Calculated properties

r²SCAN predicts that the Cu(Ag) defect in SrAg2Si2 (I4/mmm) (10% Cu-doped) has an a-axis lattice constant of 4.371 Å, a c-axis lattice parameter of 10.42 Å, a ⟨dNN⟩ (dopant site, 4-fold coordination) of 2.502 Å and an atomic volume change ΔΩ/Ω0 of -1.424 %.
r²SCAN gives TiTaIr2Co4 (P4mm) an a-axis lattice constant of 3.726 Å and a c-axis lattice parameter of 7.241 Å.
Measurements on CaAg2Ge2 (I4/mmm) find a = 4.33, c = 10.93 Å (diffraction). r²SCAN predicts that CaAg2Ge2 (I4/mmm) has an a-axis lattice constant of 4.317 Å and a c-axis lattice parameter of 10.93 Å.
PBEsol gives the Al(Zn) defect in CdZnTe2 (R3m) (biaxially strained by -3% in the (0001) plane ({111} in cubic notation), substituted fraction 1/7) an a-axis lattice constant of 4.289 Å, a c-axis lattice parameter of 22.68 Å, a ⟨dNN⟩ (dopant site, 4-fold coordination) of 2.650 Å and an atomic volume change ΔΩ/Ω0 of 1.236 %.
HSE06 gives RbKBi2O4 (C2) an a-axis lattice constant of 8.032 Å, a unit-cell parameter b of 8.554 Å, a c-axis lattice parameter of 5.965 Å, a density of 5.987 g cm⁻³, a mean NN distance of 2.243 Å and a lattice parameter β (conventional cell) of 124.8 deg.
HSE06 predicts that the Zn(Cu) defect in MgCu2F8 (I422) (1-in-8 replacement) has an a-axis lattice constant of 5.231 Å, a c-axis lattice parameter of 9.568 Å, a ⟨dNN⟩ (dopant site, 4-fold coordination) of 1.825 Å and an atomic volume change ΔΩ/Ω0 of 0.579 %.
As measured, MnAlGe (P4/nmm) has a = 3.91, c = 5.943 Å (tetragonal, X-ray diffraction) and a density of 5.65 g/cm³ (tetragonal). r²SCAN gives Cu2Sb-type MnAlGe (P4/nmm) an a-axis lattice constant of 3.858 Å, a c-axis lattice parameter of 5.977 Å, a density of 5.771 g cm⁻³, a mean NN distance of 2.521 Å and an average bond length from Al to its 9 closest atoms of 2.661 Å.
r²SCAN gives the Zr(Pt) defect (site 2 of 2) in TiAl3-type VPt3 (1-in-27 replacement) an a-axis lattice constant of 3.880 Å, a c-axis lattice parameter of 7.936 Å, a ⟨dNN⟩ (dopant site, 12-fold coordination) of 2.805 Å and an atomic volume change ΔΩ/Ω0 of 1.393 %.